Task: estimate the TM result for a (100) slab of tetragonal WPd3 [I4/mmm, no. 139] (slab thickness = 7.7 Å).
Answer: WF 5.04 eV

Task: estimate the r2SCAN+SOC result for a Ta atom occupying a Zr lattice site (Ta_Zr) in tetragonal ScZrAl [I4mm, no. 107] (substituted fraction x = 1/9).
Answer: DOS near EF (about ±0.4 eV) 0.782 states/eV per atom

Q: What does r2SCAN give for the (001) surface of ThPo2Br2 [C2/m] (6.7 Å film)?
A: The VBM depth below vacuum is 5.39 eV.

Task: estimate the SG4 result for a Mg atom occupying a Hf lattice site (Mg_Hf) in tetragonal HfNi2Si2 [I4/mmm, no. 139] (substituted fraction x = 1/5).
Answer: DOS near EF (about ±0.4 eV) 0.541 states/eV per atom

Q: What does r2SCAN give for a (001) slab of cubic LaFeF6 [Fm-3m, no. 225] (slab thickness = 4.3 Å)?
A: The surface energy is 0.62 J m-2.

Q: What does r2SCAN give for Hf substituting for Zr (site 1 of 2) in Zr3TiO8 [Cmmm] (1 in 6)?
A: The a is 6.772 angstrom, the lattice constant b is 6.787 angstrom, the unit-cell edge length c is 6.365 angstrom, the average nearest-neighbor distance at the 6-coordinate dopant site is 2.083 angstrom and the volumetric strain based on volume per atom is -0.307 %.

Q: What does PBEsol give for tetragonal Cs2AgPbBr6 [I4/m, no. 87]?
A: The volume per atom is 34.4 Å³ per atom.

Q: What does r2SCAN give for Tl substituting for Cs in Cs2CoS2F [P-3m1] (1 in 8)?
A: The computed max. energy gap near EF is 1.227 eV and the computed electronic gap between occupied and empty levels is 1.227 eV.

Task: estimate the vdW-DF3-opt2 result for a neutral C vacancy (V_C) in trigonal Ta2CN [P-3m1, no. 164] (32-atom supercell).
Answer: DOS near EF (about ±0.4 eV) 0.437 states/eV per atom

Task: estimate the r2SCAN+D3(BJ)-ATM result for the (110) surface of Mg2RhAu [P4/mmm] (13.7 Å film).
Answer: surface energy 1.49 J m-2

Q: What does HSE12 give for a (11-20) film of KScSe2 (about 14 Å thick (on the ordered crystal's own axes), with Cs for the outermost K)?
A: The computed VBM–CBM gap is 2.73 eV.

Q: What does HSE12+SOC give for a (100) slab of tetragonal SrTiN2 [P4/nmm, no. 129] (slab thickness = 5.8 Å)?
A: The computed lowest direct band-gap energy E_dir is 2.719 eV.
Measurements on bulk SrTiN2 (P4/nmm) find a band gap of 1.63 eV (polycrystal, optical absorption edge).

Task: estimate the SevenNet-l3i5 (machine-learned potential) result for tetragonal Nb5WGa2 [P-4m2, no. 115].
Answer: modulus of rigidity (Hill average) 64.67 GPa, VRH Young's modulus 173.8 GPa, max. Γ phonon freq. (computed cell) 225.7 cm-1, ΔH_mix relative to W3Ga (Pm-3n) and Nb3Ga (Pm-3n) -45.20 meV per atom, Poisson's ratio (Voigt–Reuss–Hill average) 0.344 and speed of sound (longitudinal, polycrystalline) 5.339 km s⁻¹

Task: estimate the r2SCAN result for a Ca atom occupying a Co lattice site (Ca_Co) in delafossite PdCoO2 (substituted fraction x = 1/7).
Answer: a 2.883 angstrom, unit-cell edge length c 17.84 angstrom, average nearest-neighbor distance at the 6-coordinate dopant site 2.169 angstrom and volumetric strain based on volume per atom 4.658 %

Task: estimate the AM05 result for a Be atom occupying an Al lattice site (Be_Al) (next to 1 As and 3 P) in trigonal Ga2AlPAs2 [P3m1, no. 156] (substituted fraction x = 1/8).
Answer: computed max. energy gap near EF 1.051 eV and computed electronic gap between occupied and empty levels 0.000 eV

Task: estimate the r2SCAN+D3(BJ) result for tetragonal Al4AsSb3 [I-42m, no. 121] (remark: doubtful: it includes the strain energy of another functional's geometry).
Answer: heat of formation -0.31 eV atom⁻¹

Task: estimate the r2SCAN result for the (110) surface of TaNbW2 [P4/mmm] (4.5 Å film) (remark: doubtful).
Answer: DOS near EF (about ±0.2 eV) 1.353 states/eV per atom

Q: What does PET-OMat-S (machine-learned potential) give for a (001) slab of SrSi2-type barium silicide (slab thickness = 8.3 Å)?
A: The surface energy is 0.51 J m-2.

Q: What does r2SCAN give for a (110) slab of tetragonal NiCuAl2 [P4/mmm, no. 123] (slab thickness = 6.1 Å)?
A: The DOS near EF (about ±0.2 eV) is 0.407 states/eV per atom.

Task: estimate the r2SCAN result for In4Sn2GaBi [P-4m2].
Answer: power reflection coefficient at 589 nm 85.18 %, refractive index at 589 nm 1.749, k at 589 nm 6.297, refractive index at 193 nm 0.233 and k at 193 nm 1.940

Q: What does PBEsol+DMFT give for a Hg atom occupying a Ga lattice site (Hg_Ga) in cubic Ti3Ga2O [P4132, no. 213] (substituted fraction x = 1/8)?
A: The largest lasting magnetic moment of any d shell in the paramagnetic regime is 0.146 μB and the maximum instantaneous local moment of a d shell is 1.604 μB.

Q: What does PBEsol give for Cs3RbBr4F4 [Amm2]?
A: The modulus of rigidity (Hill average) is 7.74 GPa, the VRH Young's modulus is 20.56 GPa, the max. Γ phonon freq. (computed cell) is 286.2 cm-1, the ΔH_mix relative to RbBrF (I4/mmm) and CsBrF (I4/mmm) is 4.258 meV per atom, the Poisson's ratio (Voigt–Reuss–Hill average) is 0.328 and the speed of sound (longitudinal, polycrystalline) is 2.689 km s⁻¹.

Q: What does HSE12 give for the (100) surface of LuScO3 [Pnma] (5.6 Å film)?
A: The VBM depth below vacuum is 6.90 eV.

Task: estimate the r2SCAN result for a (101) slab of tetragonal TiAu4 [I4/m, no. 87] (slab thickness = 6.7 Å).
Answer: surface energy 1.53 J m-2

Q: What does HISS give for a (010) slab of orthorhombic MgZnS2 [Pnma, no. 62] (slab thickness = 3.7 Å) (remark: doubtful: the cells may differ in a second way, such as a distortion that only some of them made, so their differences needn't come from the stated change)?
A: The computed lowest direct band-gap energy E_dir is 4.818 eV.

Q: What does HSE06 give for Sn substituting for Pb in SrPbHf2O6 [Amm2] (1 in 4)?
A: The a is 4.127 angstrom, the lattice constant b is 8.219 angstrom, the unit-cell edge length c is 8.250 angstrom, the average nearest-neighbor distance at the 4-coordinate dopant site is 2.286 angstrom and the volumetric strain based on volume per atom is -0.123 %.

Q: What does MS0 give for a neutral Sb vacancy (V_Sb) (site 5 of 6) in a sheet of Sb6S4Te5 (30-atom simulation cell, with respect to the elemental phases) (remark: doubtful: it includes the strain energy of another functional's geometry)?
A: The formation enthalpy is 1.19 eV.

Q: What does HSE06 give for a (100) slab of tetragonal Hf4NbC5 [I4/m, no. 87] (slab thickness = 7.2 Å)?
A: The DOS near EF (about ±0.2 eV) is 0.212 states/eV per atom.

Task: estimate the PET-OMat-S (machine-learned potential) result for a Bi atom occupying a Te lattice site (Bi_Te) in tetragonal UAsTe [P4/nmm, no. 129] (substituted fraction x = 1/8).
Answer: substitutional energy 1.49 eV

Q: What does PBEsol give for a (001) slab of orthorhombic ScAgSe2 [P212121, no. 19] (slab thickness = 19.6 Å)?
A: The surface energy is 0.48 J m-2.

Q: What does PBEsol give for a neutral Te-on-Ti antisite in a sheet of TiGeTe4 (36-atom cell) (remark: doubtful)?
A: The EA is 4.04 eV.

Task: estimate the PBEsol result for a neutral Sn vacancy (V_Sn) in monoclinic CuSnBiSe3 [P21/m, no. 11] (24-atom simulation cell, with respect to the elemental phases).
Answer: formation enthalpy 1.04 eV